[DFT-LDA] rhombohedral CaGa2SnO6 in No. 148, at 3 GPa: calculated band gap E_g = 3.3 eV
[GGA-PBEsol] MoSeTe, sheet, -1.2% biaxial strain in its plane: strain-induced change in total energy = 4.094 meV per atom, mean normal membrane stress (tension positive) = -1.603 N/m
[PET-OMAD-S (machine-learned potential)] cubic perovskite strontium titanium oxide: frequency of the lowest Γ-point optical mode (negative values denote imaginary frequencies) = -61.19 1/cm
[PBE+U] orthorhombic MgFe11O16 in No. 25: magnetization M = 0.1 μB/atom
[GGA-PBEsol] tetragonal ordered ZnS0.5Se0.5 in No. 115 (remark: without LO-TO splitting): highest-frequency Γ mode without LO–TO splitting = 285 1/cm
[r2SCAN+rVV10] rhombohedral Na2TaNbO6 in No. 148: ΔE_f = -2.8 eV atom⁻¹
[RPBE] WMoTe4, sheet: m_h* (harmonic average over directions) = 0.507 m_0
[r²SCAN] gallium(II) selenide, 2D sheet, at the lattice parameters of GaS: E_vac − E_CBM = 3.5 eV
[HSE06@PBE] Al4PAsSb2 in Cm, -1% biaxial strain in the (100) plane: calculated lowest direct band-gap energy E_dir = 1.112 eV
[GW (G0W0 from LDA)] tetragonal lead titanium oxide, (001) in-plane biaxial strain of +2.4%, no out-of-plane cell relaxation: calculated band gap E_g = 3.3 eV
[rSCAN] KGdSn2O6 in P4/mmm: magnetization M = 0.7 μB/atom
[LAK] orthorhombic yttrium orthoaluminate in No. 74: m_h* (harmonic average over directions) = 1.047 m_0
[GLLB-SC] BiAlO3 in R3m, at 7.5 GPa: calculated lowest direct band-gap energy E_dir = 4.819 eV
[HSE06@PBE] tetragonal ordered Hf0.75Zr0.25S2 in No. 111: calculated band gap E_g = 1.9 eV
[rigid-ion Morse (force field)] rhombohedral Mn2ZrSnO6 in No. 146: bulk elastic modulus = 171 GPa
[GGA-PBEsol] cubic antimony(III,V) oxide in No. 225: mean atomic volume = 12 Å3/atom [expt.: SbO2 (Pna21): volume = 12.83 Å³/atom (diffraction)]
[PET-MAD-S 1.6 (machine-learned potential)] trigonal ordered ZnS0.75Se0.25 in No. 156, +1% axial strain in the [0001] direction: strain-induced change in total energy = 0.773 meV per atom, σ (uniaxial, tension positive) = 1.188 GPa
[GGA-PBE] Al3SbPAs in P3m1 (remark: doubtful): conduction-band effective mass = 0.14 m_0
[GGA-PBEsol] monoclinic ordered Zr0.8Ti0.2N in No. 12, (001) in-plane biaxial strain of +3%, no out-of-plane cell relaxation: electronic density of states near the Fermi level (within about 0.2 eV) = 0.407 states/eV per atom
[PET-OMat-S (machine-learned potential)] trigonal Zn8S4Te3Se in No. 156: ΔE_f = -0.6 eV atom⁻¹
[LDA+SOC] half-Heusler NbRuSb in F-43m: mean atomic volume = 19 Å3/atom
[DFT-LDA] 1T-titanium diselenide, +2% biaxial strain parallel to (0001): frequency of the lowest Γ-point optical mode (negative values denote imaginary frequencies) = 142.1 1/cm
[SevenNet-0 (machine-learned potential)] WC-type NbN in P-6m2: frequency of the lowest Γ-point optical mode (negative values denote imaginary frequencies) = 475.5 1/cm
[HSE06@PBE] rhombohedral ordered NaCl0.5Br0.5 in No. 166: calculated band gap E_g = 5.7 eV
[r²SCAN] orthorhombic BaMgHfZrO6 in No. 47 (remark: doubtful: it includes the strain energy of another functional's geometry): ΔE_f = -3.2 eV atom⁻¹
[SevenNet-0 (machine-learned potential)] HfWTi2C4 in C2/m: mean atomic volume = 11 Å3/atom
[PBEsol+SOC] Ta3WC4 in C2/m: electronic density of states near the Fermi level (within about 0.2 eV) = 0.329 states/eV per atom
[PBE+D3(BJ)] AuBiBr4 in Cmmm: ΔE_f = -0.6 eV atom⁻¹
[GGA-PBE] Mg3Zn4S2Se5 in R3m: lattice parameter a = 4.067 Å, c lattice constant = 70.09 Å, crystal density = 3.936 g/cm³, ⟨d_NN⟩ = 2.468 Å, shortest Se–neighbor distance in the first coordination shell = 2.478 Å, longest Se–neighbour distance in the first coordination sphere = 2.597 Å
[GGA-PBEsol] monoclinic SnGeSb2Te5 in No. 8, (010) in-plane biaxial strain of +2%, no out-of-plane cell relaxation: ⟨d_NN⟩ = 2.896 Å, shortest Te–neighbor distance in the first coordination shell = 2.817 Å, longest Te–neighbour distance in the first coordination sphere = 3.396 Å
[DFT-LDA] hexagonal Cs6S2ICl in No. 187: ΔE_f = -1.3 eV atom⁻¹
[GGA-PBE] hexagonal Cr3Fe3Sn2 in No. 187, +2% axial strain in the [0001] direction: electronic density of states near the Fermi level (within about 0.2 eV) = 0.689 states/eV per atom, electron spin polarization in an energy window around E_F = 20.02 %, largest on-site spin moment = 2.254 μB, strain-induced change in total energy = 4.053 meV per atom, σ (uniaxial, tension positive) = 4.612 GPa